Calculated properties

[DFT-PBEsol] SnC (#160): atomic volume = 16 Å³ per atom
[DFT-PBE] ErTiFe11 (#44): ΔH_f = -0.1 eV atom⁻¹
[PET-OMat-S (machine-learned potential)] Pd3NiGe2Si2 (#6): K_0 = 132 GPa
[HSE06@PBE] ZrSiO4 (P21212), on the lattice of GeSiO4: calculated energy band gap = 5.2 eV [lab value: unstrained ZrSiO4 (I41/amd): band gap 7.1 eV (estimate from synchrotron-excited luminescence spectra)]
[DFT-PBEsol] Mg3Bi2 (#164), lattice parameters set to Mg3Sb2 values: lowest optical phonon frequency at Γ (imaginary shown as negative) = 61.13 cm-1
[revPBE] In2GeSiO7 (#8): conduction-band effective mass = 0.31 m₀
[PBEsol+D3(BJ)] α-quartz SiO2 (remark: doubtful: it includes the strain energy of another functional's geometry): energy per atom referenced to the P6222 structure = -12.37 meV per atom
[DFT-PBE] O3-type NaCoO2, pressure: 5 GPa: a = 2.901 Å, lattice constant c = 15.36 Å, density ρ = 5.069 g cm⁻³, mean NN distance = 2.030 Å, shortest center-to-vertex distance in the O coordination polyhedron = 1.939 Å, longest center-to-vertex distance in the O coordination polyhedron = 1.939 Å [lab value: NaCoO2 (O3-type layered, R-3m) at ambient pressure: a = 2.886, c = 15.587 Å (300 K, hexagonal setting, synchrotron powder XRD)]
[GW (G₀W₀@PBE)] InAlPAs (Pmm2): calculated energy band gap = 1.7 eV
[PBE+D3(BJ)] InS (Fm-3m) (remark: doubtful): energy per atom referenced to the P63/mmc structure = 54.09 meV per atom
[DFT-PBE] Ni2Pt2GeSi3 (#6), [010] axis strained uniaxially by +0.8% (remark: doubtful: the k-mesh, or the interpolation on it, may be too coarse): electronic DOS in a window of about ±0.2 eV centered on the Fermi energy = 0.296 states/eV per atom
[DFT-PBE] HfMoN2 (#164), -3% (10-10) biaxial strain: electronic DOS in a window of about ±0.2 eV centered on the Fermi energy = 0.320 states/eV per atom, strain energy = 41.43 meV per atom, average in-plane stress (σ_xx + σ_yy)/2 (tensile > 0) = -20.39 GPa
[DFT-PBEsol] CoPtNi (#156): a = 2.617 Å, lattice constant c = 6.210 Å, density ρ = 14.09 g cm⁻³, mean NN distance = 2.481 Å, shortest center-to-vertex distance in the Ni coordination polyhedron = 2.413 Å, longest center-to-vertex distance in the Ni coordination polyhedron = 2.649 Å
[DFT-PBEsol] BaAl2TiO6 (#155): calculated direct gap E_g,dir = 1.643 eV
[DFT-PBE] IrNiSi2 (Pmm2), -1% biaxial strain in the (001) plane: electronic DOS in a window of about ±0.2 eV centered on the Fermi energy = 0.281 states/eV per atom, Fermi-surface average of v_F = 5.454 10⁵ m/s
[MACE-MPA-0 (machine-learned potential)] Bi2MnFeO6 (#146), -1% (0001) biaxial strain: atomic volume = 13 Å³ per atom